Q: What does HSE06 give for substitutional vanadium on the tungsten site in orthorhombic Ba₂WO₅ (Pnma, no. 62) (1 of 4 replaced)?
A: The theoretical max. energy gap near E_F is 2.869 eV, the theoretical occupied-unoccupied gap is 0.916 eV, the net magnetic moment of the simulation cell (spin only) is 1 Bohr magnetons and the maximum site-projected spin moment is 0.297 Bohr magnetons.
In experiments on undoped Ba2WO5 (Pnma), the band gap is 3.9 eV (powder, UV-vis diffuse reflectance).

Task: estimate the M06-SX result for trigonal Pb₂CdSeTe₂ (P3m1, no. 156).
Answer: theoretical max. energy gap near E_F 0.889 eV and theoretical occupied-unoccupied gap 0.889 eV

Task: estimate the LDA result for an Au_Sn center in orthorhombic Sr₃Sn₂O₇ (Cmcm, no. 63) (1 of 4 replaced) (remark: doubtful: the cell's symmetry or starting geometry may have kept it from a lower structure).
Answer: theoretical max. energy gap near E_F 0.837 eV and theoretical occupied-unoccupied gap 0.000 eV

Task: estimate the HSE06 result for an O_S center in tetragonal Zn₄S₂SeTe (P-4m2, no. 115) (1 of 8 replaced).
Answer: theoretical max. energy gap near E_F 1.377 eV and theoretical occupied-unoccupied gap 1.377 eV

Q: What does HSE06 give for tetragonal AgGaGeSe₄ (I-4, no. 82)?
A: The theoretical max. energy gap near E_F is 2.191 eV and the theoretical occupied-unoccupied gap is 2.191 eV.
When Ag0.5Ga0.5Ge0.5Se2 (alloy, I-42d) is measured, the band gap is 1.86 eV.

Task: estimate the DSH result for a Sn_P center in hexagonal Sr₃Ca₃As₄P₂ (P-62m, no. 189) (1 of 6 replaced) (remark: doubtful).
Answer: theoretical max. energy gap near E_F 0.278 eV, theoretical occupied-unoccupied gap 0.278 eV and net magnetic moment of the simulation cell (spin only) 1 Bohr magnetons

Q: What does HSE06 give for a Cl_F center in rhombohedral SrPdF₆ (R-3m, no. 166) (1 of 24 replaced)?
A: The theoretical max. energy gap near E_F is 3.002 eV and the theoretical occupied-unoccupied gap is 3.002 eV.

Task: estimate the HSE06 result for cubic Zn₄SSe₃ (P-43m, no. 215).
Answer: theoretical max. energy gap near E_F 2.503 eV and theoretical occupied-unoccupied gap 2.503 eV

Task: estimate the HSE06 result for hexagonal LaCuO₂ (P6₃/mmc, no. 194).
Answer: theoretical max. energy gap near E_F 3.923 eV and theoretical occupied-unoccupied gap 3.923 eV

Q: What does DD-r²SCANH give for cubic TiRuAl₂ (F-43m, no. 216)?
A: The theoretical max. energy gap near E_F is 0.774 eV and the theoretical occupied-unoccupied gap is 0.774 eV.

Task: estimate the r²SCAN+D3(BJ)+SOC result for a Liᵢ⁰ center in trigonal NaIrS₂ (P-3m1, no. 164) (periodic cell with 36 atoms).
Answer: theoretical max. energy gap near E_F 1.419 eV and theoretical occupied-unoccupied gap 0.000 eV

Task: estimate the B3PW91 result for triclinic Fe₃Al₂Si₃ (P-1, no. 2).
Answer: theoretical max. energy gap near E_F 1.319 eV and theoretical occupied-unoccupied gap 1.319 eV
Measurements on it find a band gap of 0.18 eV (polycrystal, Arrhenius plot of resistivity).

Task: estimate the HSE06 result for NaMgAsO4 (I-4).
Answer: theoretical max. energy gap near E_F 5.839 eV and theoretical occupied-unoccupied gap 5.839 eV

Task: estimate the HSE06 result for monoclinic Cs₂AcLaS₄ (P2/m, no. 10).
Answer: theoretical max. energy gap near E_F 3.472 eV and theoretical occupied-unoccupied gap 3.472 eV

Task: estimate the DD-r²SCANH result for a V_Eu⁰ center in cotunnite-type europium dichloride (periodic cell with 24 atoms) (remark: doubtful: the k-mesh, or the interpolation on it, may be too coarse).
Answer: theoretical max. energy gap near E_F 3.502 eV and theoretical occupied-unoccupied gap 0.517 eV

Q: What does DD-RSH-CAM give for a Zn_Co center in orthorhombic CoAsO₄ (Pnc2, no. 30) (1 of 4 replaced)?
A: The theoretical max. energy gap near E_F is 2.781 eV, the theoretical occupied-unoccupied gap is 1.320 eV, the net magnetic moment of the simulation cell (spin only) is 1 Bohr magnetons and the maximum site-projected spin moment is 0.431 Bohr magnetons.

Task: estimate the GW (G₀W₀@r²SCAN) result for a Pb_Li center in tetragonal Li₂GeF₆ (lithium hexafluorogermanate) (P4₂/mnm, no. 136) (1 of 8 replaced) (remark: doubtful).
Answer: theoretical max. energy gap near E_F 4.084 eV

Task: estimate the HSE06 result for a V_Al⁰ center (site 1 of 2) in triclinic AlSeO₄F (P-1, no. 2) (periodic cell with 28 atoms).
Answer: theoretical max. energy gap near E_F 2.420 eV, theoretical occupied-unoccupied gap 0.781 eV, net magnetic moment of the simulation cell (spin only) 3 Bohr magnetons and maximum site-projected spin moment 0.594 Bohr magnetons

Task: estimate the evGW@r²SCAN result for orthorhombic H₂HgNCl (Pmma, no. 51).
Answer: theoretical max. energy gap near E_F 5.196 eV and theoretical occupied-unoccupied gap 5.196 eV

Q: What does HSE06 give for a C_N center (site 3 of 4) in tetragonal In₄Al₃N₇ (I-4m2, no. 119) (x_C = 7.14%)?
A: The theoretical max. energy gap near E_F is 0.909 eV and the theoretical occupied-unoccupied gap is 0.000 eV.

Q: What does HSE06 give for a neutral P interstitial in Ga5Al3P8 (Pmm2) (32-atom cell)?
A: The theoretical max. energy gap near E_F is 0.748 eV and the theoretical occupied-unoccupied gap is 0.000 eV.

Task: estimate the r²SCAN+D3(BJ) result for a Te_Hf center in monoclinic HfS₃ (hafnium trisulphide) (P2₁/m, no. 11) (x_Te = 12.5%) (remark: doubtful: the cells may differ in a second way, such as a distortion that only some of them made, so their differences needn't come from the stated change).
Answer: theoretical max. energy gap near E_F 1.434 eV and theoretical occupied-unoccupied gap 1.434 eV
Experiment gives undoped HfS3 (ZrSe3 type, P21/m) an optical gap of 1.95 eV (diffuse reflectance spectroscopy).

Q: What does HSE06 give for substitutional vanadium on the tungsten site in cation-ordered wurtzite Zn₃WN₄ (1 of 4 replaced)?
A: The theoretical max. energy gap near E_F is 3.550 eV and the theoretical occupied-unoccupied gap is 0.000 eV.
In experiments on undoped Zn3WN4 (Pmn21), the band gap is 4.0 eV (powder, diffuse reflectance).

Task: estimate the r²SCANh result for tetragonal Sr₃SiO₅ (strontium oxyorthosilicate) (I4/mcm, no. 140).
Answer: theoretical max. energy gap near E_F 5.444 eV and theoretical occupied-unoccupied gap 5.444 eV